Within DFT-r2SCAN, Ag₆SO₆ (R3̄) is found to have a ρ of 7.511 g/cm^3, a mean NN distance of 1.925 angstrom, an a-axis lattice constant of 9.410 angstrom, a unit-cell parameter c of 6.705 angstrom and an average S-site bond length (6 nearest neighbors) of 1.705 angstrom.

Within DFT-r2SCAN, In2AsSb (F-43m) is found to have a ρ of 5.557 g/cm^3, a mean NN distance of 2.708 angstrom and an a-axis lattice constant of 12.68 angstrom.

Within DFT-PBEsol, VCoSi (P6̄2m) is found to have a ρ of 6.529 g/cm^3, a mean NN distance of 2.334 angstrom, an a-axis lattice constant of 5.900 angstrom, a unit-cell parameter c of 3.491 angstrom and an average V-site bond length (15 nearest neighbors) of 2.734 angstrom.

Within DFT-r2SCAN, Al₄NP₂Sb (Pmm2) is found to have a ρ of 3.325 g/cm^3, a mean NN distance of 2.264 angstrom, an a-axis lattice constant of 3.793 angstrom, a unit cell dimension b of 3.822 angstrom, a unit-cell parameter c of 10.53 angstrom and a mean radius of the first coordination shell around the aluminum site of 2.297 angstrom.

Within DFT-PBEsol, Y3FeMg5 (P-62m) (remark: not the ground state) is found to have a ρ of 3.405 g/cm^3, a mean NN distance of 2.877 angstrom, an a-axis lattice constant of 7.619 angstrom, a unit-cell parameter c of 4.309 angstrom and a mean radius of the first coordination shell around the magnesium site of 3.175 angstrom.

Within DFT-PBEsol, NbSn4 (I-42m) is found to have a ρ of 7.709 g/cm^3, a mean NN distance of 2.792 angstrom, an a-axis lattice constant of 5.897 angstrom, a unit-cell parameter c of 7.032 angstrom and an average Nb-site bond length (8 nearest neighbors) of 2.825 angstrom.

MgSc₃Se (Cmcm) was studied in DFT-r2SCAN, where its ρ equals 3.335 g/cm^3, its mean NN distance equals 2.720 angstrom, its a-axis lattice constant equals 3.700 angstrom, its unit cell dimension b equals 12.54 angstrom, its unit-cell parameter c equals 10.23 angstrom and its average Se-site bond length (6 nearest neighbors) equals 2.622 angstrom.

Within DFT-PBEsol, Pu2Rh2In (P4/mbm) is found to have a ρ of 13.32 g/cm^3, a mean NN distance of 2.780 angstrom, an a-axis lattice constant of 7.415 angstrom, a unit-cell parameter c of 3.667 angstrom and an average Rh-site bond length (9 nearest neighbors) of 2.867 angstrom.

Within DFT-r2SCAN, BaLaSn₂O₆ (P4/mmm) (remark: doubtful) is found to have a ρ of 6.909 g/cm^3.

MgAl₂PbO₆ (P3̄m1) was studied in r2SCAN+D3(BJ), where its ρ equals 5.596 g/cm^3, its mean NN distance equals 1.915 angstrom, its a-axis lattice constant equals 3.146 angstrom and its average Pb-site bond length (6 nearest neighbors) equals 2.156 angstrom.

Within DFT-HSE06, CaPb2Te3 (C2/c) is found to have a ρ of 6.802 g/cm^3, a mean NN distance of 3.222 angstrom, an a-axis lattice constant of 7.950 angstrom, a unit cell dimension b of 13.75 angstrom, a unit-cell parameter c of 7.936 angstrom and a cell angle beta (conventional cell) of 109.5 °.

GaAlBSb3 (Cc) (P1 order with 71% unlike pairs) was studied in DFT-HSE06, where its ρ equals 5.268 g/cm^3, its mean NN distance equals 2.409 angstrom, its a-axis lattice constant equals 7.142 angstrom, its unit cell dimension b equals 12.46 angstrom, its unit-cell parameter c equals 7.081 angstrom and its cell angle beta (conventional cell) equals 108.9 °.

Ta₃Ni₄ (I4/mmm) was studied in DFT-r2SCAN, where its ρ equals 13.46 g/cm^3, its mean NN distance equals 2.577 angstrom, its a-axis lattice constant equals 3.145 angstrom, its unit-cell parameter c equals 19.39 angstrom and its mean radius of the first coordination shell around the tantalum site equals 2.798 angstrom.

Within DFT-PBEsol, AlB2-type NbB2 (P6/mmm) is found to have a ρ of 6.972 g/cm^3, a mean NN distance of 2.001 angstrom, an a-axis lattice constant of 3.096 angstrom, a unit-cell parameter c of 3.286 angstrom and an average Nb-site bond length (12 nearest neighbors) of 2.428 angstrom. When it is measured, the density is 6.97 g/cm³ (hexagonal) and a = 3.089, c = 3.3 Å (ε, AlB2 type).

C₆H₁₀Te₆ (C2) (at 6 GPa) was studied in r2SCAN+D3(BJ), where its ρ equals 4.977 g/cm^3, its mean NN distance equals 1.412 angstrom and its mean radius of the first coordination shell around the tellurium site equals 2.008 angstrom.

Within DFT-r2SCAN, Cd₄S₂SeTe (P3m1) is found to have a ρ of 5.227 g/cm^3, a mean NN distance of 2.605 angstrom, an a-axis lattice constant of 4.325 angstrom, a unit-cell parameter c of 28.25 angstrom and an average Cd-site bond length (4 nearest neighbors) of 2.653 angstrom.

Within DFT-r2SCAN, Mg₄La₄Li₃CdIn₄ (P4̄3m) is found to have a ρ of 5.056 g/cm^3, a mean NN distance of 3.203 angstrom, an a-axis lattice constant of 7.423 angstrom and an average Li-site bond length (8 nearest neighbors) of 3.218 angstrom.

ZrAuCuIn (F4̄3m) was studied in DFT-r2SCAN, where its ρ equals 10.75 g/cm^3, its mean NN distance equals 2.860 angstrom, its a-axis lattice constant equals 6.605 angstrom and its average Au-site bond length (8 nearest neighbors) equals 2.860 angstrom.

YbRuIn2 (Cmcm) was studied in DFT-r2SCAN, where its ρ equals 9.758 g/cm^3, its mean NN distance equals 2.792 angstrom, its a-axis lattice constant equals 3.683 angstrom, its unit cell dimension b equals 10.41 angstrom, its unit-cell parameter c equals 8.942 angstrom and its average Ru-site bond length (9 nearest neighbors) equals 2.854 angstrom.

Within DFT-PBEsol, Hf2Ru3Ni4 (C2/m) is found to have a ρ of 11.91 g/cm^3, a mean NN distance of 2.478 angstrom, an a-axis lattice constant of 4.865 angstrom, a unit cell dimension b of 8.486 angstrom, a unit-cell parameter c of 6.321 angstrom and a cell angle beta (conventional cell) of 107.0 °.

Ba₂UMgS₆ (Fm3̄m) was studied in DFT-PBEsol, where its ρ equals 4.896 g/cm^3, its mean NN distance equals 2.693 angstrom, its a-axis lattice constant equals 9.965 angstrom and its average Mg-site bond length (6 nearest neighbors) equals 2.483 angstrom.

Within DFT-r2SCAN, strontium hexaboride (SrB₆) (Pm3̄m) is found to have a ρ of 3.439 g/cm^3, a mean NN distance of 1.902 angstrom, an a-axis lattice constant of 4.191 angstrom and an average Sr-site bond length (24 nearest neighbors) of 3.084 angstrom. In the lab, SrB6 (Pm-3m) shows a density of 3.39 g/cm³ (288 K) and a = 4.19 Å (cubic hexaboride).

Within DFT-PBEsol, LaAlH₆ (R3̄m) is found to have a ρ of 3.936 g/cm^3, a mean NN distance of 1.809 angstrom, an a-axis lattice constant of 4.526 angstrom, a unit-cell parameter c of 12.27 angstrom and an average Al-site bond length (6 nearest neighbors) of 1.711 angstrom. As measured, it has a = 6.514, c = 6.327 Å (synchrotron powder XRD).

Within DFT-PBEsol, Hg₂Pb₄SeTe₅ (P3m1) is found to have a ρ of 6.718 g/cm^3, a mean NN distance of 2.933 angstrom, an a-axis lattice constant of 4.572 angstrom, a unit-cell parameter c of 26.58 angstrom and an average Pb-site bond length (4 nearest neighbors) of 3.087 angstrom.